Calculated properties

1. monoclinic Bi2O2(TeO3) (space group P21): r2SCAN+D3 computed electronic band gap 2.16 eV [experimental value: Bi2O2(TeO3) (Aem2): band gap 3.21 eV]
2. rhombohedral NaSnS2 (space group R-3m): r2SCAN+rVV10 computed electronic band gap 0.00 eV
3. monoclinic LiBa4W2N7 (space group P2/c): hybrid DFT (HSE06) computed electronic band gap 3.00 eV
4. tetragonal Ba2Cd (space group I4/mmm): DFT (r2SCAN) computed electronic band gap 0.00 eV
5. BaMg2Sb2 (space group I4/mmm): r2SCAN+rVV10 computed electronic band gap 0.68 eV
6. Li5HF6 (space group P1): hybrid DFT (HSE06) computed electronic band gap 10.30 eV
7. Sr2NbMoO6 (space group I4/m): hybrid DFT (HSE06) computed electronic band gap 1.28 eV
8. monoclinic NaCdIr2O6 (space group C2/m): DFT (r2SCAN) computed electronic band gap 0.00 eV
9. tetragonal ordered K0.6Na2.4IF2 (space group P4/mmm): DFT (r2SCAN) computed electronic band gap 4.40 eV
10. tetragonal Fe2Co3NiSi2 (space group P-4m2): DFT (r2SCAN) computed electronic band gap 0.00 eV
11. Cs2AgAuS2 (space group Pmma): hybrid DFT (HSE06) computed electronic band gap 2.81 eV
12. orthorhombic Sb2O3 (space group Iba2): hybrid DFT (HSE06) computed electronic band gap 2.99 eV [experimental value: Sb2O3 (phase not stated): band gap 4.2 eV]
13. hexagonal Cs3K4AsTe2 (space group P63/mmc): DFT-PBE computed electronic band gap 0.21 eV
14. orthorhombic CuMoI4 (space group Pmc21): HSE06+D3 computed electronic band gap 2.07 eV
15. orthorhombic RbLi3BeO3 (space group Cmcm): hybrid DFT (HSE06) computed electronic band gap 5.90 eV
16. monoclinic Na3TlCeO5 (space group C2/m): DFT (r2SCAN) computed electronic band gap 2.23 eV
17. K4ZnSb2 (space group R-3m): hybrid DFT (HSE06) computed electronic band gap 1.55 eV
18. tetragonal RbCuS (space group P42/m): DFT (r2SCAN) computed electronic band gap 0.00 eV
19. tetragonal Na4SiS4 (space group P-421c): hybrid DFT (HSE06) computed electronic band gap 3.98 eV
20. η-TiNi3 (space group P63/mmc): DFT-PBEsol computed electronic band gap 0.00 eV
21. monoclinic Th9B2C4 (space group P2/m): DFT (r2SCAN) computed electronic band gap 0.00 eV
22. hexagonal ZrReP (space group P-62m): DFT (r2SCAN) computed electronic band gap 0.00 eV
23. tetragonal KCu2ZnH5 (space group I4/mcm): DFT (r2SCAN) computed electronic band gap 0.11 eV
24. monoclinic YScH2Br4 (space group Pm): hybrid DFT (HSE06) computed electronic band gap 3.84 eV